Compound; Space group; System; observed; Functional; Remark; Result
MnMoN2; P-6m2; +2% biaxial strain in the (11-20) plane, other dimensions held; -; DFT (PBEsol); -; "mean density of states in a window of roughly ±0.4 eV centred on E_F 0.466 states/eV per atom; largest local spin magnetic moment μ_spin 2.200 μ_B; mean in-plane stress σ_∥ (positive = tensile) 13.96 GPa"
spinel AlV2O4; Fd-3m; started as Imma; -; WC; not the ground state; "mean density of states in a window of roughly ±0.4 eV centred on E_F 0.612 states/eV per atom; degree of spin polarisation around E_F 43.96 %"
zinc nickel oxide (ZnNi2O4); Fd-3m; -; -; RPBE; -; "mean density of states in a window of roughly ±0.4 eV centred on E_F 0.509 states/eV per atom; degree of spin polarisation around E_F 91.96 %; largest local spin magnetic moment μ_spin 0.786 μ_B"
C14 Laves phase TiCr2; -; -; -; DFT (PBE); -; mean density of states in a window of roughly ±0.4 eV centred on E_F 0.780 states/eV per atom
TaWReAsP2; Cm; -; -; DFT-LDA; -; mean density of states in a window of roughly ±0.4 eV centred on E_F 0.499 states/eV per atom
Mn-Co-Sn compound MnCoSn2; P2/m; -; -; DFT (PBE); -; "mean density of states in a window of roughly ±0.4 eV centred on E_F 0.704 states/eV per atom; degree of spin polarisation around E_F -34.14 %; largest local spin magnetic moment μ_spin 2.616 μ_B"
manganese tungsten oxide (MnWO4); Cmmm; spins alternating (010) planes; MnWO4 (P2/c): ordered moment 4.6 μB (for Mn, at a low temperature, by neutron powder diffraction, on a polycrystal); DFT (PBEsol); -; "mean density of states in a window of roughly ±0.4 eV centred on E_F 0.365 states/eV per atom; largest local spin magnetic moment μ_spin 3.311 μ_B; energy difference ΔE with respect to the ferromagnetically initialised state -67.66 meV per Mn atom"
Al-Cu compound AlCu; R-3m; -; -; DFT (PBEsol); -; mean density of states in a window of roughly ±0.4 eV centred on E_F 0.329 states/eV per atom
hafnium zirconium tantalum selenide (HfZrTa2Se8); P2/m; +4.5% biaxial strain in the (001) plane; -; rev-vdW-DF2; -; "mean density of states in a window of roughly ±0.4 eV centred on E_F 0.506 states/eV per atom; strain-induced change in total energy 39.19 meV atom⁻¹; mean in-plane stress σ_∥ (positive = tensile) 5.571 GPa"
TiTaW2Co12; Amm2; +1.5% biaxial strain in the (001) plane, other dimensions held; -; DFT (PBEsol); -; "mean density of states in a window of roughly ±0.4 eV centred on E_F 1.014 states/eV per atom; mean in-plane stress σ_∥ (positive = tensile) 9.424 GPa"
Ti3V2Si3; P63/mcm; +3% biaxial strain in the (10-10) plane; -; DFT (PBE); -; "mean density of states in a window of roughly ±0.4 eV centred on E_F 0.733 states/eV per atom; strain-induced change in total energy 22.65 meV atom⁻¹; mean in-plane stress σ_∥ (positive = tensile) 8.332 GPa"
RuNiAl2; Cmmm; P4/mmm order with 67% unlike pairs; -; vdW-DF-cx; -; "mean density of states in a window of roughly ±0.4 eV centred on E_F 0.263 states/eV per atom; energy per atom referenced to the Cmmm atomic arrangement -10.26 meV atom⁻¹"
Zr2CN; Pm; -; -; DFT-LDA; -; mean density of states in a window of roughly ±0.4 eV centred on E_F 0.359 states/eV per atom
MnPS4; C2/m; -; -; r2SCAN+rVV10; -; "mean density of states in a window of roughly ±0.4 eV centred on E_F 0.199 states/eV per atom; degree of spin polarisation around E_F 99.75 %; largest local spin magnetic moment μ_spin 3.852 μ_B"
CuNiSe2; P3m1; -2% biaxial strain in the (0001) plane; -; DFT-LDA; -; mean density of states in a window of roughly ±0.4 eV centred on E_F 0.537 states/eV per atom
niobium tungsten selenide (NbW3Se8); Pmm2; -3% biaxial strain in the (010) plane; -; r2SCAN meta-GGA; doubtful; mean density of states in a window of roughly ±0.4 eV centred on E_F 0.279 states/eV per atom
manganese iron phosphide (MnFeP2); Pmn21; -; -; AM05; -; "mean density of states in a window of roughly ±0.4 eV centred on E_F 0.728 states/eV per atom; degree of spin polarisation around E_F -25.54 %; largest local spin magnetic moment μ_spin 0.672 μ_B"
Ti-Mo-Al compound Ti3MoAl8; Amm2; -; -; DFT-LDA; -; mean density of states in a window of roughly ±0.4 eV centred on E_F 0.569 states/eV per atom
lithium zinc carbide (LiZnC12); P6/mmm; -; -; DFT (PBEsol); doubtful: it relaxed to a cell whose proportions differ from the given one's by over 8%; mean density of states in a window of roughly ±0.4 eV centred on E_F 0.133 states/eV per atom
TaVC2; P3m1; -; -; revPBE; -; "mean density of states in a window of roughly ±0.4 eV centred on E_F 0.577 states/eV per atom; degree of spin polarisation around E_F -0.93 %; largest local spin magnetic moment μ_spin 0.348 μ_B"
Rh-Cu compound RhCu; Cm; -; -; DFT (PBEsol); -; mean density of states in a window of roughly ±0.4 eV centred on E_F 1.073 states/eV per atom
ordered W0.5Mo0.5Te2; Pm; -; -; rev-vdW-DF2; -; mean density of states in a window of roughly ±0.4 eV centred on E_F 0.316 states/eV per atom
InB7N8; P-6m2; -; -; PBE+D3(BJ); doubtful; mean density of states in a window of roughly ±0.4 eV centred on E_F 0.060 states/eV per atom
Ru3IrO8; C2/m; +1.5% biaxial strain in the (001) plane, other dimensions held; -; BLYP; -; "mean density of states in a window of roughly ±0.4 eV centred on E_F 0.620 states/eV per atom; strain-induced change in total energy 8.659 meV atom⁻¹; mean in-plane stress σ_∥ (positive = tensile) 8.024 GPa"